First-principles data

Q: What does r2SCAN meta-GGA give for NiP (P63/mmc)?
A: The atomic volume is 12.3 Å3/atom.
In the lab, NiP (Pbca) shows a volume of 12.72 Å³/atom (diffraction).

Q: What does r2SCAN meta-GGA give for Sc17CO6N10 (C2/m)?
A: The atomic volume is 11.3 Å3/atom.

Task: estimate the r2SCAN+rVV10 result for SrPbO2 (P21/m).
Answer: atomic volume 19.2 Å3/atom

Q: What does r2SCAN meta-GGA give for Ag4Pd4Au2Po4Te7 (C2/m)?
A: The atomic volume is 24.8 Å3/atom.

Q: What does HSE06 hybrid DFT give for Si2Te3 (P1)?
A: The atomic volume is 37.8 Å3/atom.

Q: What does r2SCAN+rVV10 give for ZnTe (P4/nmm)?
A: The atomic volume is 27.6 Å3/atom.
As measured, ZnTe (F-43m) has a volume of 28.22 Å³/atom (diffraction).

Task: estimate the r2SCAN meta-GGA result for K8NbMo7O24 (Pm-3m).
Answer: atomic volume 12.1 Å3/atom

Q: What does r2SCAN meta-GGA give for CaRe6Si4 (P-6m2)?
A: The atomic volume is 14.8 Å3/atom.

Task: estimate the r2SCAN+rVV10 result for Ti3Os3Si2P (P-62m).
Answer: atomic volume 14.1 Å3/atom

Q: What does HSE06 hybrid DFT give for wolframite-type GaTaO4 (P2/c)?
A: The atomic volume is 10.6 Å3/atom.

Q: What does r2SCAN+D4 give for Pt3Te2 (C2/m)?
A: The atomic volume is 21.9 Å3/atom.

Task: estimate the r2SCAN meta-GGA result for half-Heusler ZrPtSn.
Answer: atomic volume 21.6 Å3/atom

Q: What does r2SCAN meta-GGA give for NaCuSiS3 (Cc)?
A: The atomic volume is 20.3 Å3/atom.

Q: What does r2SCAN+rVV10 give for orpiment (As2S3) (P21/c)?
A: The atomic volume is 23.6 Å3/atom.
When it is measured, the volume is 23.38 Å³/atom (diffraction).

Task: estimate the r2SCAN+rVV10 result for Ge5As4P25 (P1).
Answer: atomic volume 18.1 Å3/atom

Task: estimate the r2SCAN meta-GGA result for Ti6Ta5NbN14 (P1).
Answer: atomic volume 10.5 Å3/atom